Calculated properties

| Formula | Space group | Case | Theory | Remark | Result | measured |
|---|---|---|---|---|---|---|
| Mg4HgO5 | I4/m | - | r2SCAN | - | calculated smallest valence-to-conduction band gap at the same k-point 2.647 eV | - |
| NbTaHf | #74 | on the lattice of HfTaW | HSE06 | - | calculated band gap 0.00 eV | - |
| iodine dioxide fluoride | #9 | +2% biaxial strain in the (010) plane | rVV10 | - | largest O–ligand distance in the first coordination shell 1.889 Å; lattice strain Δd/d0 of the (010) planes -1.535 % | - |
| Fe2As2O7 | C2/m | - | PBEsol | - | density 4.726 g/cm^3; a-axis length 6.272 Å; c 5.034 Å; conventional-cell β 100.5 deg; average of the 6 shortest interatomic distances from the Fe site 2.084 Å | - |
| PtV | #123 | -2% biaxial strain in the (001) plane | MEAM (force field) | - | lowest optical phonon frequency at Γ (imaginary shown as negative) 191.4 cm⁻¹ | - |
| BiCsN | #12 | +1% biaxial strain in the (010) plane | HSE06 | doubtful: it relaxed to a cell whose proportions differ from the given one's by over 8% | N(E) within ~0.2 eV of EF 0.487 states/eV per atom; energy relative to the unstrained structure 0.314 meV per atom; direction-averaged in-plane stress σip (positive for tension) 0.105 GPa | - |
| chalcopyrite magnesium germanium diarsenide | - | at 1.5 GPa | PBEsol | - | volume per atom 24.0 Å^3/atom | - |
| AgLaCaTe3 | #11 | - | r2SCAN | - | electron effective mass m* 0.43 m0 | - |
| Ta8Si3Ge | P422 | - | OFR2 | - | N(E) within ~0.4 eV of EF 0.585 states/eV per atom | - |
| ordered InP0.25Sb0.75 | #160 | - | r2SCAN | - | volume per atom 32.8 Å^3/atom | - |
| HfTiNb8 | Cmmm | - | LDA | doubtful: it includes the strain energy of another functional's geometry | ΔH_mix relative to TiNb4 (Fmmm) and HfNb4 (Fmmm) -0.983 meV per atom | - |
| W4SnS3Se7 | #156 | - | r2SCAN+rVV10 | - | volume per atom 20.9 Å^3/atom | - |
| ZrFeIrIn | F-43m | - | HSE06 | without LO-TO splitting | highest-frequency Γ mode without LO–TO splitting 235 cm⁻¹ | - |
| AlGaInN3 | #8 | -0.8% biaxial strain in the (010) plane | HSE06 | - | calculated band gap 2.55 eV | - |
| Mg2CaH6 | #123 | - | HSE06 | - | calculated smallest valence-to-conduction band gap at the same k-point 3.460 eV | - |
| W | Im-3m | +1% uniaxial strain along [111] | r2SCAN+rVV10 | - | N(E) within ~0.2 eV of EF 0.399 states/eV per atom; average Fermi velocity 8.730 10⁵ m/s; unscreened plasma energy averaged over polarisation directions 7.672 eV; unscreened plasma energy in the basal plane 7.689 eV; unscreened plasma frequency along c 7.640 eV; (ρλ)_avg over directions 8.662 10⁻¹⁶ Ω m² | W (Im-3m): product of resistivity and mean free path 10.1 10⁻¹⁶ Ω m² (film, by Fuchs' model, Fuchs-Sondheimer fit of resistivity against thickness); unstrained W (Im-3m): plasma energy 6.4 eV, plasma energy 6.41 eV (Drude fit by eye to infrared optical constants) |
| CrHf4 | #87 | on the lattice of Ta4Cr | r2SCAN | - | calculated band gap 0.00 eV | - |
| In2AuSrGe | #107 | - | PBEsol | - | ρλ figure of merit for c-axis transport 50.11 10⁻¹⁶ Ω m² | - |
| AuLaOS | #67 | - | TPSS | doubtful | electron effective mass m* 0.31 m0 | - |
| KAg2AsCl6 | R-3 | - | r2SCAN | - | lowest optical phonon frequency at Γ (imaginary shown as negative) 31.47 cm⁻¹; direction-averaged optical dielectric constant 3.285; mean long-wavelength refractive index 1.812; optical birefringence (extraordinary minus ordinary) -0.292 | - |
| Si5C | P3m1 | +1.6% biaxial strain in the (0001) plane, other dimensions held | PBEsol | - | lowest optical phonon frequency at Γ (imaginary shown as negative) 98.82 cm⁻¹ | - |
| ZrTl2Cl4Br2 | #12 | - | SOGGA | - | electron effective mass m* 1.73 m0 | - |
| CsS | #71 | - | HSE06 | - | density 3.157 g/cm^3; ⟨dNN⟩ 2.798 Å; a-axis length 5.237 Å; lattice constant b 7.353 Å; c 9.013 Å; average of the 6 shortest interatomic distances from the Cs site 3.527 Å | density 3.83 g/cm³, a = 5.232, b = 6.992, c = 9.615 Å (on the paper's own axes) |
| BaNi2Al2 | C2/m | - | optB86b-vdW | - | N(E) within ~0.2 eV of EF 0.633 states/eV per atom | - |
| Al6P5As | P3m1 | - | HSE03 | - | calculated band gap 1.80 eV | - |
| ScAlF6 | R-3 | - | OFR2 | - | volume per atom 12.6 Å^3/atom | - |
| ordered LiCl0.5Br0.5 | #115 | - | BLYP+D3 | - | calculated band gap 5.60 eV | - |
| OsSi4P4 | #1 | +3% uniaxial strain along [010] | r2SCAN | - | lowest optical phonon frequency at Γ (imaginary shown as negative) 181.8 cm⁻¹; direction-averaged optical dielectric constant 13.23; mean long-wavelength refractive index 3.638 | - |
| FeLa2NaO6 | #148 | - | PBEsol | without LO-TO splitting | highest-frequency Γ mode without LO–TO splitting 680 cm⁻¹ | - |
| Ba3Ti2O7 | I4/mmm | - | r2SCAN | - | electron effective mass m* 0.69 m0 | - |
| HgAlSeBr | Cm | - | MACE-MPA-0 (machine-learned potential) | doubtful | formation energy from the elements -0.76 eV per atom | - |
| AlB2-type yttrium diboride | - | - | PBEsol | without LO-TO splitting | highest-frequency Γ mode without LO–TO splitting 627 cm⁻¹ | - |